Calculations on wurtzite magnesium oxide (space group P6_3mc, No. 186) with SCAN yield a theoretical energy band gap of 4.20 eV. Measurements on MgO (Fm-3m) find a band gap of 7.7 eV (direct, optical).
Calculations on cubic scandium nitride (ε_biax = -2.25% in the (001) plane) with DFT (PBE) yield a lowest Γ-point phonon frequency excluding acoustic modes (imaginary reported as negative) of 227.5 cm-1.
With GFN1-xTB (tight binding), we obtain for orthorhombic silicon carbide (SiC) (space group Imm2, No. 44) (remark: doubtful: it relaxed to a cell whose proportions differ from the given one's by over 8%) an average volume per atom of 11.4 Å3/atom. Measurements on SiC (R3m) find a volume of 10.33 Å³/atom (diffraction).
With DFT (PBE), we obtain for monoclinic ordered Si0.5Ge0.5 (space group C2/c, No. 15) (pressurized to 1.5 GPa) (remark: doubtful) an electron band mass of 0.27 m₀.
With MACE-MPA-0 (machine-learned potential), we obtain for orthorhombic SrPbSn2O6 (space group Pmm2, No. 25) a lowest Γ-point phonon frequency excluding acoustic modes (imaginary reported as negative) of 51.19 cm-1.
Calculations on monoclinic Be2NiZnAl2 (space group Pm, No. 6) (pressurized to 8 GPa) with MACE-MPA-0 (machine-learned potential) yield an average volume per atom of 12.2 Å3/atom.
With DFT (PBE), we obtain for CdHg3S3Se (space group Amm2) a volumetric mass density of 6.694 g/cm3, a nearest-neighbor distance averaged over all atoms of 2.595 Å, a lattice parameter a of 4.275 Å, a lattice parameter b of 8.542 Å, a cell length c of 12.08 Å and an average distance from the Hg site to its 4 nearest neighbors of 2.619 Å.
Calculations on tetragonal ZrCuPb2 (space group P4/nmm, No. 129) (at the lattice parameters of ZrCuSn2) with DFT (PBEsol) yield a nearest-neighbor distance averaged over all atoms of 2.797 Å and an average first-shell bond length around the Pb site of 2.905 Å.
Calculations on TiTaO4 (space group I-4m2) with DFT-LDA yield a magnetization M of 0.13 μB/atom.
With MEAM (force field), we obtain for rock-salt TiN (space group Fm-3m) (+3% uniaxial strain along [001], other dimensions held) a lowest Γ-point phonon frequency excluding acoustic modes (imaginary reported as negative) of 381.3 cm-1.
Calculations on orthorhombic rubidium trisulfide (Rb2S3) (space group Cmc2_1, No. 36) (ε_biax = -0.5% in the (100) plane) with DFT-LDA yield a theoretical minimum vertical band gap of 1.209 eV.
Calculations on hexagonal ordered Ta0.5Nb0.5C (space group P-6m2, No. 187) with DFT (PBE) yield a lowest Γ-point phonon frequency excluding acoustic modes (imaginary reported as negative) of 108.5 cm-1.
With MACE-MPA-0 (machine-learned potential), we obtain for orthorhombic HfW2Ta3N6 (space group Pmm2, No. 25) a lowest Γ-point phonon frequency excluding acoustic modes (imaginary reported as negative) of -75.66 cm-1.
Calculations on tetragonal MoAl2 (space group P4/mmm, No. 123) (ε_biax = -0.75% in the (001) plane) with PET-OMat-S (machine-learned potential) yield a strain energy of 1.099 meV atom⁻¹ and a mean in-plane stress (negative in compression) of -1.211 GPa.
Calculations on cubic RbTlPtI6 (space group F-43m, No. 216) with PET-OMat-S (machine-learned potential) yield an average volume per atom of 41.1 Å3/atom.
Calculations on CdHgSSe (space group P3m1) with vdW-DF yield a heat of formation of -0.56 eV per atom.
With B3LYP, we obtain for orthorhombic Pb3CdTe4 (space group Imma, No. 74) (ε_biax = -1.6% in the (100) plane) a theoretical energy band gap of 0.84 eV.
With DFT-LDA, we obtain for CoPdGe2 (space group P21) an average DOS within approximately ±0.2 eV of the Fermi level of 0.518 states/eV per atom.
With DFT (PBEsol), we obtain for orthorhombic ordered Hf0.25Zr0.75O2 (space group Amm2, No. 38) (ε_biax = +1.5% in the (010) plane) an average volume per atom of 11.2 Å3/atom.
Calculations on rhombohedral InAlPCl (space group R3m, No. 160) with vdW-DF-cx yield a heat of formation of -0.61 eV per atom.
With LDA+U, we obtain for tetragonal Sn5Cd3O8 (space group P4mm, No. 99) (at the lattice parameters of Sn5Zn3O8) an average DOS within approximately ±0.4 eV of the Fermi level of 0.240 states/eV per atom.
With rev-vdW-DF2, we obtain for SnReSe4 (space group P3m1) (at 1 GPa) a lattice parameter a of 3.675 Å, a cell length c of 11.75 Å, a volumetric mass density of 7.500 g/cm3, a nearest-neighbor distance averaged over all atoms of 2.625 Å, a shortest Sn–neighbor distance in the first coordination shell of 2.690 Å and a d_max from Sn to its first coordination shell of 2.697 Å.
Calculations on orthorhombic ZrSi2CGe2 (space group Imm2, No. 44) with r2SCAN meta-GGA (remark: doubtful: it includes the strain energy of another functional's geometry) yield a heat of formation of 0.07 eV per atom.
With DFT (PBEsol), we obtain for orthorhombic Ag2CuSn (space group Pmm2, No. 25) (+2% [010] uniaxial strain) an average volume per atom of 16.9 Å3/atom.